First-principles data

Within r²SCAN, Ir$_{5}$Ni$_{2}$Si$_{2}$Ge$_{2}$ [P3m1, No. 156] is found to have a ΔE$_{f}$ of -0.2 eV atom⁻¹. wurtzite CdTe [P63mc] (+2.4% shear strain between [11-20] and [1-100]) was studied in DSH, where its calculated E$_{g}$ equals 1.6 eV. In the lab, CdTe (P63mc) shows a band gap of 1.47 eV (film, UV-Vis absorption). Within r²SCAN+D3(BJ), Bi$_{2}$Se$_{2}$Te [Pm, No. 6] is found to have a Voigt–Reuss–Hill shear modulus of 18.92 GPa, a polycrystalline Young's modulus (Hill) of 47.13 GPa and a Poisson's ratio from the Hill-averaged bulk and shear moduli of 0.245. Within GGA-PBEsol, La$_{2}$HfRh$_{4}$Ge$_{3}$ [P$\bar{4}$m2, No. 115] (-2% biaxial strain in the (100) plane) is found to have a mean atomic volume of 18 A^3/atom. zinc-blende beryllium telluride (-0.8% biaxial strain in the (111) plane) was studied in LDA+SOC, where its directionally averaged hole effective mass (harmonic mean) equals 0.261 m_0. BiTiF6 [R-3] was studied in SCAN+rVV10, where its net magnetic moment μ equals 0.1 μ_B/atom. Within vdW-DF2, Na$_{3}$Cu$_{3}$Zn$_{2}$NiO$_{6}$ [P31m, No. 157] is found to have a net magnetic moment μ of 0.1 μ_B/atom. Ba$_{6}$NiAg [P$\bar{3}$1c, No. 163] was studied in PET-OMat-S (machine-learned potential), where its Voigt–Reuss–Hill shear modulus equals 6.27 GPa, its polycrystalline Young's modulus (Hill) equals 15.81 GPa, its stiffness matrix element C11 equals 21.88 GPa, its stiffness matrix element C12 equals 7.38 GPa, its stiffness matrix element C13 equals 5.54 GPa and its stiffness matrix element C33 equals 19.03 GPa. Within PBEsol+DMFT, NbCr2Se5S [Cm] (-0.5% uniaxial strain along [010]) is found to have a calculated E$_{g}$ of 0.0 eV. Au2GeO3 [Cc] was studied in r²SCAN, where its d$_{avg}$ (Au site to first-shell neighbours) equals 2.246 angstrom. SnO (stannous oxide) [Pmn2$_{1}$, No. 31] (-1.5% biaxial strain in the (100) plane, other dimensions held) was studied in HSE06+D3(BJ), where its calculated E$_{g}$ (direct) equals 2.424 eV and its directionally averaged hole effective mass (harmonic mean) equals 0.706 m_0. Experiment gives unstrained SnO (P4/nmm) a smallest direct gap of 2.27 eV. LiScRhSb [F$\bar{4}$3m, No. 216] was studied in AM05, where its electron effective mass equals 0.50 m_0. Ta$_{5}$Fe [P4/mmm, No. 123] was studied in MACE-MPA-0 (machine-learned potential), where its Voigt–Reuss–Hill shear modulus equals 54.43 GPa, its polycrystalline Young's modulus (Hill) equals 151.2 GPa, its stiffness matrix element C11 equals 306.3 GPa, its stiffness matrix element C12 equals 209.2 GPa, its stiffness matrix element C13 equals 176.4 GPa and its stiffness matrix element C33 equals 302.4 GPa. W2ZrHfC2N2 [#12] was studied in SevenNet-0 (machine-learned potential) (remark: without LO-TO splitting), where its highest phonon wavenumber at q = 0 (without LO–TO splitting) equals 590 cm^-1. Within r²SCAN, A15 Mo3Pt [Pm-3n] is found to have a unit cell dimension a of 4.990 angstrom, a calculated density of 12.91 g/cm3, a mean nearest-neighbour (NN) spacing of 2.569 angstrom, a minimum distance from Mo to its nearest neighbors of 2.495 angstrom and a distance from Mo to its farthest first-shell neighbor of 3.056 angstrom. As measured, it has a = 4.989 Å (A15). In$_{3}$Ag$_{2}$Co$_{2}$Sb$_{3}$ [P3m1, No. 156] (-2.4% uniaxial strain along [1-100]) was studied in rev-vdW-DF2, where its N(E) within ~0.2 eV of E$_{F}$ equals 0.597 states/eV per atom, its elastic strain energy equals 1.832 meV/atom and its uniaxial stress (tension positive) equals -1.273 GPa.